formula & space group & system & functional & remark & result & measured \\
\hline
NiLi2H4 & I4/mmm & - & DFT-PBEsol & doubtful; without LO-TO splitting & top zone-centre optical mode 1884 cm^-1 & - \\
CuPt-type GaAs0.5Sb0.5 & - & under 4.5 GPa pressure & PET-OMat-S (machine-learned potential) & - & volume 25.0 A^3/atom & - \\
Nb2VTaS8 & - & sheet, +2.4% in-plane biaxial strain & WC & - & electron work function 5.56 eV & - \\
rock-salt HfN & Fm-3m & - & DFT (LDA) & - & volume 11.1 A^3/atom & volume 11.53 Å³/atom (diffraction) \\